Calculated properties

Cd3ZnO4 [C2/m], (010) surface, 8.2 Å film by r2SCAN => theoretical electronic band gap 0.0 eV; vs experiment: bulk Cd3ZnO4 (alloy, Fm-3m): optical gap = 2.8 eV
orthorhombic GaScN2(010) slab [Pmc21, #26], 5.9 Å film by PBEsol => theoretical electronic band gap 1.6 eV